rocksalt cesium iodide
functional: DFT-PBEsol
mean atomic volume: 55.9 A^3/atom
experimental value: CsI (Pm-3m): volume 47.62 Å³/atom (diffraction)

CuF$_8$In$_2$Li [C2/m, #12]
functional: DFT-PBEsol
mean atomic volume: 13.0 A^3/atom

CoFe$_6$Ni$_2$Pd$_2$Pt [Cm, #8]
functional: PET-OMat-S (machine-learned potential)
mean atomic volume: 12.6 A^3/atom

In2AlGa2As4Sb [Cm]
functional: PET-OMAD-S (machine-learned potential)
mean atomic volume: 26.0 A^3/atom

tin monoxide [Pmn2$_1$, #31]
functional: rev-vdW-DF2
mean atomic volume: 19.0 A^3/atom
experimental value: SnO (P4/nmm): volume 18.13 Å³/atom (296 K, diffraction)

AlInPSb [P3m1, #156]
functional: DFT (LDA)
mean atomic volume: 26.4 A^3/atom

Hf2Sn2Se3S5 [Cm]
functional: PBE+D3(BJ)
mean atomic volume: 23.5 A^3/atom

GeN$_4$Si$_2$ [P2$_1$/m, #11]
functional: PET-MAD-S 1.6+D3(BJ) (machine-learned potential)
mean atomic volume: 10.9 A^3/atom

B1 lanthanum monosulfide
functional: DFT-PBE
mean atomic volume: 25.4 A^3/atom
experimental value: volume 25.08 Å³/atom (diffraction)

Br$_6$Cs$_2$MgTi [P-3m1, #164]
functional: DFT-PBE
mean atomic volume: 34.6 A^3/atom

In4AlGaSb6 [Pm]
functional: DFT-PBEsol
mean atomic volume: 32.7 A^3/atom

CoNiPt$_6$Si$_8$ [Cm, #8]
functional: DFT-PBEsol
mean atomic volume: 14.1 A^3/atom

AlGaS$_3$ [R3c, #161]
functional: DFT (LDA)
mean atomic volume: 17.2 A^3/atom

GeN$_8$Sn$_5$ [Pm, #6]
functional: DFT-PBE
mean atomic volume: 16.2 A^3/atom

TiSiO4 [I41md]
functional: DFT-PBEsol
mean atomic volume: 9.1 A^3/atom

CsPbBr3 [I4/mcm]
functional: PET-MAD-S 1.6 (machine-learned potential)
mean atomic volume: 40.6 A^3/atom
experimental value: CsPbBr3 (Pnma): volume 39.83 Å³/atom (diffraction)

orthorhombic germanium monosulfide
functional: rev-vdW-DF2
mean atomic volume: 20.8 A^3/atom
experimental value: volume 20.48 Å³/atom (diffraction)

Na$_3$Rb [Fm-3m, #225]
functional: DFT-PBEsol
mean atomic volume: 47.1 A^3/atom

baddeleyite-type NOTa
functional: DFT-PBEsol
mean atomic volume: 10.6 A^3/atom
experimental value: volume 10.66 Å³/atom (diffraction)

BIn$_2$P$_3$ [Imm2, #44]
functional: PET-OMAD-S (machine-learned potential)
mean atomic volume: 19.8 A^3/atom

Sn2SiGeO8 [Immm]
functional: DFT-PBEsol
mean atomic volume: 10.4 A^3/atom

O$_6$Sr$_2$TiZr [Fm-3m, #225]
functional: DFT-PBEsol
mean atomic volume: 12.9 A^3/atom

HfMoO5 [Pm]
functional: RPBE
mean atomic volume: 14.2 A^3/atom

S$_6$Sn$_2$Ti [C2/m, #12]
functional: PBE+D3(BJ)
mean atomic volume: 21.3 A^3/atom